Simulation summary

1. C9H5N (P-1), at 1 GPa: rVV10 mh* (harmonic average over directions) 2.653 mₑ
2. NaLi2Y3S6 (C2/m, monoclinic): LDA mh* (harmonic average over directions) 0.881 mₑ
3. KHBr2 (I4/mcm, tetragonal), applied [001]–[100] shear of +1.5%: PBEsol (remark: doubtful) mh* (harmonic average over directions) 0.973 mₑ
4. Mg4HgPbSe4Te2 (Cm): r2SCAN mh* (harmonic average over directions) 1.028 mₑ
5. Sr2PbS3 (Immm): optB88-vdW mh* (harmonic average over directions) 0.466 mₑ
6. LaY2Lu3O9 (Cm, monoclinic): PBEsol (remark: doubtful) mh* (harmonic average over directions) 2.298 mₑ
7. C3H3BrN2O3 (P21/m, monoclinic), under biaxial strain of -1% in the (001) plane: rVV10 (remark: doubtful) mh* (harmonic average over directions) 2.816 mₑ
8. Ba2MnS3 (Pnma, orthorhombic): r²SCAN+rVV10 (remark: not the ground state) mh* (harmonic average over directions) 0.781 mₑ, maximum atom-resolved spin moment 4.079 Bohr magnetons; vs experimental value: ordered moment = 3.38 μB (orthorhombic Pnma, single crystal, for Mn, 4 K, single-crystal neutron diffraction)